Compound, Symmetry, Theory, Remark, Result, experiment
cubic GaMo4S8, -, HSEsol, -, spin moment at the Mo site 0.17 Bohr magnetons, -
beta-MnS, -, optB86b-vdW, -, lattice parameter along the a axis 5.434 Å, "a = 5.61 Å (zincblende, red form)"
VMoO5, P4/n, RPBE, in its own antiferromagnetic order, total magnetic moment per atom 0.0 Bohr magnetons per atom, -
spinel Ag2MoO4, -, optB86b-vdW, -, theoretical electronic band gap 1.9 eV, "optical gap = 3.38 eV (the highest of five samples, the lowest being 3.30 eV, at an unstated temperature, by diffuse reflectance, on a powder)"